DFT results

compound	space group	theory	volume [Å³/atom]	lab value
β-MnB	-	RPBE	8.5	volume 8.59 Å³/atom (300 K, diffraction)
NASICON-type RbTi2(PO4)3	-	LAK	13.2	volume 12.97 Å³/atom (295 K, diffraction)
Ba2BiInSe5	Cmc21	vdW-DF2	34.0	volume 30.29 Å³/atom (293 K, diffraction)
LiGaSe2	Pna21	r²SCAN+D3	22.9	volume 22.98 Å³/atom (diffraction)
CoSb2O6	P42/mnm	revPBE	12.0	volume 11.14 Å³/atom (diffraction)
FeV2O4	Fd-3m	optB86b-vdW	10.4	volume 10.79 Å³/atom (diffraction)
L21 Cu2MnIn	-	r²SCAN+D3	14.4	volume 15.02 Å³/atom (diffraction)
SnF4	I4/mmm	PBE	15.3	volume 13.01 Å³/atom (diffraction)